DFT results

* ordered Hf$_{0.375}$Zr$_{0.625}$N (No. 187), ε_[0001] = -1.5%, uniaxial: DFT-r2SCAN volume 11.7 Å³ per atom
* RuNbO$_4$ (No. 65), (001) biaxial strain, ε = +2%: DFT-PBEsol volume 11.2 Å³ per atom
* K$_2$NiO$_2$ (No. 139): DFT-PBEsol volume 19.4 Å³ per atom; vs experiment: volume = 20.06 Å³/atom (diffraction)
* W$_2$MoReTe$_8$ (No. 6), external pressure of 4 GPa: PBE+D3(BJ) volume 22.9 Å³ per atom
* ErFeAu$_4$ (No. 51): DFT-PBE volume 19.0 Å³ per atom
* LuPb$_2$NbO$_6$ (No. 123): MACE-MPA-0 (machine-learned potential) volume 14.7 Å³ per atom
* BaCaAs (I4/mmm): DFT (LDA) volume 29.3 Å³ per atom
* SiGe5N8 (I-4): DFT-PBE volume 11.3 Å³ per atom
* ScInBN3 (C2/m): DFT (LDA) volume 11.7 Å³ per atom
* ZrTi$_2$Si$_2$Ge (No. 65), external pressure of 10 GPa: DFT-PBE volume 15.1 Å³ per atom
* Ti$_3$NiSi$_4$ (No. 26), (001) biaxial strain, ε = -1%: PET-MAD-S 1.6 (machine-learned potential) volume 14.1 Å³ per atom
* ordered In$_{0.5}$Ga$_{0.5}$As$_{0.5}$Sb$_{0.5}$ (No. 160): MACE-MPA-0 (machine-learned potential) volume 30.2 Å³ per atom